First-principles data

According to mBEEF, TiHf2B6 (space group P6/mmm, hexagonal) has a calculated band gap of 0.00 eV.

According to r²SCAN, CaZn4S5 (space group I-4m2) has a lowest ω_opt(Γ) (< 0 if imaginary) of 33.00 cm-1, an average electronic part of the relative permittivity of 5.049, a directionally averaged long-wavelength refractive index of 2.247 and a birefringence Δn (n_e − n_o) of -0.014.

At the r²SCAN level, Rb2LiSb (space group F-43m, cubic) shows a mean atomic volume of 34.3 A^3/atom.

At the OFR2 level, ZrAu2 (space group I4/mmm) shows a formation energy of -0.63 eV atom⁻¹.

At the r²SCAN level, KIrSe2 (space group R-3m, rhombohedral) shows a calculated band gap of 1.21 eV.

At the GGA-PBEsol level, InSnSb (space group P6_3mc, hexagonal) (+2.4% uniaxial strain along [0001]) shows a mean atomic volume of 29.1 A^3/atom.

According to HISS, Al5P2AsBi2 (space group I-4m2, tetragonal) has a mean atomic volume of 24.8 A^3/atom.

At the vdW-DF3-opt2 level, WMoSe3Te (space group P3m1, trigonal) shows a formation energy of -0.48 eV atom⁻¹.

According to GGA-PBEsol, InScAl3Sb5 (space group Imm2) (remark: doubtful) has an average electronic part of the relative permittivity of 12.90 and a directionally averaged long-wavelength refractive index of 3.592.

At the AM05 level, ZrCoNiSi2 (space group I-4m2, tetragonal) (+2% uniaxial strain along [001]) shows an electronic DOS in a window of about ±0.2 eV centered on the Fermi energy of 0.764 states/eV per atom, a max. atomic spin moment m_s of 0.000 μB, an E_strain of 3.050 meV/atom and a uniaxial stress (tension positive) of 3.932 GPa.

At the r²SCAN level, CdZn5S4Se2 (space group P3m1, trigonal) shows a lowest ω_opt(Γ) (< 0 if imaginary) of 31.42 cm-1, an average electronic part of the relative permittivity of 5.765 and a directionally averaged long-wavelength refractive index of 2.401.

At the r²SCAN level, VSi2 (space group Fddd, orthorhombic) (-1.5% biaxial strain in the (100) plane, other dimensions held) shows a lowest ω_opt(Γ) (< 0 if imaginary) of 210.8 cm-1.

According to GGA-PBEsol, CaAg2Ga (space group R-3m, rhombohedral) has a mean atomic volume of 20.9 A^3/atom.

According to WC, Ba2AgN (space group R3m, rhombohedral) has a formation energy of -0.51 eV atom⁻¹.

According to GGA-PBEsol, Al2B2P3Sb (space group R3m, rhombohedral) (remark: doubtful) has a c-axis κ_lat at 300 K of 13.93 W/mK.

According to GGA-PBEsol, ordered Zn0.25Hg0.75Se (space group I-42m, tetragonal) has a VRH shear modulus G of 17.13 GPa, a polycrystalline Young's modulus (Hill) of 46.53 GPa, a C11 of 67.46 GPa, a C12 of 48.21 GPa, a C13 of 48.17 GPa and a C33 of 67.18 GPa.

According to HSE, CuAuMg6Zn4 (space group Imm2) has a formation energy of -0.15 eV atom⁻¹.

At the GGA-PBEsol level, AgAlSnS4 (space group I-4, tetragonal) (+0.8% biaxial strain in the (001) plane) shows a lowest ω_opt(Γ) (< 0 if imaginary) of 57.67 cm-1, an average electronic part of the relative permittivity of 6.811, a directionally averaged long-wavelength refractive index of 2.610 and a birefringence Δn (n_e − n_o) of -0.056.

At the PET-MAD-S 1.6 (machine-learned potential) level, alpha-GeTe (space group R3m) (remark: doubtful: it includes the strain energy of another functional's geometry) shows a formation energy of -0.03 eV atom⁻¹. In experiments on it, the formation enthalpy is -7.8 kcal/mol, or -0.169 eV/atom (298 K).

At the BEEF-vdW level, HfZr2Cu (space group P4/mmm, tetragonal) (on the lattice of HfZr2Ag) shows a calculated band gap of 0.00 eV.

According to r²SCAN, PdCu5 (space group Cmmm, orthorhombic) has a lattice parameter a of 3.675 Å, a lattice constant b of 10.81 Å, a c of 3.646 Å, a ρ of 9.726 g/cm3 and an average nearest-neighbor distance ⟨d_NN⟩ of 2.533 Å.

According to DFT-LDA, LaRh2B2N (space group I4/mmm, tetragonal) (remark: doubtful: it includes the strain energy of another functional's geometry) has a formation energy of -1.09 eV atom⁻¹.

At the r²SCAN level, antifluorite Na2S (space group Fm-3m) shows a mean atomic volume of 22.9 A^3/atom. Experimentally, Na2S (Fm-3m) has a volume of 23.39 Å³/atom (diffraction).

At the MACE-MPA-0 (machine-learned potential) level, LaFe2Si (space group R-3m, rhombohedral) shows a lowest ω_opt(Γ) (< 0 if imaginary) of 55.64 cm-1.